Computed values

When Mo$_2$WTe$_6$ in C2/m, monoclinic is calculated with DFT (LDA), the calculated band-gap energy is 0.0 eV. When SrO$_2$ in I4/mmm, tetragonal (at a pressure of 3 GPa) is calculated with hybrid DFT (HSE06), the calculated band-gap energy is 4.6 eV. We ran M06-2X on CaGeTe$_2$ in R-3m, rhombohedral and found that its calculated band-gap energy is 4.2 eV. We ran hybrid DFT (HSE06) on YAlO2S in P4mm (-3.6% biaxial strain in the (001) plane) and found that its calculated band-gap energy is 4.6 eV. We ran r²SCAN+rVV10 on CdPbMg$_2$O$_4$ in Pmm2, orthorhombic and found that its calculated band-gap energy is 1.5 eV. We ran hybrid DFT (HSE06) on Pb2SBr2 in R-3m and found that its calculated band-gap energy is 2.1 eV. We ran DFT (r2SCAN) on ordered Sn$_{0.5}$Si$_{0.5}$O$_2$ in Cc, monoclinic (shear strain of +1.5% between the [001] and [010] directions) and found that its calculated band-gap energy is 3.7 eV. We ran hybrid DFT (HSE06) on YAuSnS$_3$ in Cmcm, orthorhombic (under biaxial strain of -0.75% in the (001) plane) and found that its calculated band-gap energy is 1.3 eV. When Ag$_5$PS$_4$Cl$_2$ in Amm2, orthorhombic is calculated with DFT (PBEsol), the calculated band-gap energy is 1.4 eV. When it is measured, the optical gap is 2.71 eV (at room temperature, by diffuse reflectance). We ran HISS on Er2TeS in R-3m, rhombohedral and found that its calculated band-gap energy is 0.0 eV. When YAgSTe in R-3m, rhombohedral (with the lattice vectors of YAuSTe) is calculated with hybrid DFT (HSE06), the calculated band-gap energy is 1.4 eV. When Cd$_3$S$_2$Te in Cm, monoclinic (under biaxial strain of +1.5% in the (001) plane) is calculated with GW (G₀W₀@PBEsol), the calculated band-gap energy is 1.1 eV. When CoPd4 in I4/mmm (spins parallel) is calculated with DFT (LDA), the calculated band-gap energy is 0.0 eV. When CTe$_2$ in P4$_2$/mnm, tetragonal is calculated with M06, the calculated band-gap energy is 2.1 eV. We ran DFT (PBEsol) on BeZnSi$_2$P$_4$ in Aem2, orthorhombic and found that its calculated band-gap energy is 0.0 eV. We ran vdW-DF-cx on RbLiCuAs in P2$_1$/m, monoclinic (under biaxial strain of +3% in the (001) plane) and found that its calculated band-gap energy is 0.6 eV. We ran HSE06+D3(BJ) on Ta$_2$Sn$_3$Se$_{10}$ in P-3m1, trigonal and found that its calculated band-gap energy is 0.0 eV. When Sr4Al5Zn in Amm2 is calculated with hybrid DFT (HSE06), the calculated band-gap energy is 0.0 eV. When MnV$_2$O$_2$F$_8$ in C2/m, monoclinic (at a pressure of 1 GPa) is calculated with rev-vdW-DF2, the calculated band-gap energy is 0.6 eV. We ran LC-ωPBE on SrCd$_2$Br$_6$ in C2/m, monoclinic and found that its calculated band-gap energy is 8.7 eV. When CuAg$_3$Hg$_2$Si$_2$S$_8$ in P1, triclinic (at a pressure of 1.5 GPa) is calculated with BEEF-vdW, the calculated band-gap energy is 0.7 eV. When NiIn4Ag in P4/mmm (+1% biaxial strain in the (001) plane) is calculated with DFT (PBEsol), the calculated band-gap energy is 0.0 eV. When C6H10BrNO2 in P-1 is calculated with DFT (LDA), the calculated band-gap energy is 4.4 eV. We ran hybrid DFT (HSE06) on CrCoPt$_6$ in P4mm, tetragonal (under biaxial strain of -2% in the (001) plane) and found that its calculated band-gap energy is 0.0 eV. When Sc2TiIn in P4/mmm is calculated with DFT (LDA), the calculated band-gap energy is 0.0 eV. When TiP in Fm-3m is calculated with rSCAN, the calculated band-gap energy is 0.0 eV. We ran DFT (PBEsol) on TaAu$_5$ in P4/mmm, tetragonal (-0.75% uniaxial deformation along [100]) and found that its calculated band-gap energy is 0.0 eV. When InScAl$_2$N$_4$ in I-4m2, tetragonal (with the lattice vectors of YScAl$_2$N$_4$) is calculated with DFT (PBEsol), the calculated band-gap energy is 1.6 eV. When gamma-InSe in R3m, rhombohedral (under biaxial strain of +2.4% in the (10-10) plane) is calculated with GLLB-SC, the calculated band-gap energy is 1.2 eV. In the lab, unstrained InSe (rhombohedral, R3m) shows a band gap of 1.32 eV (indirect). When chalcopyrite LiGaTe$_2$ is calculated with LDA+SOC, the calculated band-gap energy is 1.3 eV. When LiGaTe2 (I-42d) is measured, the band gap is 2.41 eV. We ran GW (G₀W₀@r²SCAN) on Cs$_2$AgBiCl$_6$ double perovskite (under biaxial strain of -1.5% in the (001) plane) and found that its calculated band-gap energy is 3.4 eV. Experimentally, unstrained Cs2AgBiCl6 (double perovskite, Fm-3m) has a band gap of 2.77 eV. We ran WC on Zr4Mo3 in I4/mmm and found that its calculated band-gap energy is 0.0 eV.